| Formula | Space group | Case | lab value | Theory | Volume [Å³/atom] |
|---|---|---|---|---|---|
| ordered InP0.25As0.75 | P-43m, cubic | -0.8% [111] uniaxial strain | - | DFT-PBEsol | 27.4 |
| body-centered cubic Mo | - | at p = 6 GPa | Mo (Im-3m) at ambient pressure: volume 15.59 Å³/atom (diffraction) | DFT-PBE | 15.5 |
| ordered InP0.5As0.25Sb0.25 | R3m, rhombohedral | (0001) in-plane biaxial strain of -0.8% | - | DFT-PBE | 29.3 |
| MgSnN2 | I-42d | - | - | vdW-DF-cx | 14.4 |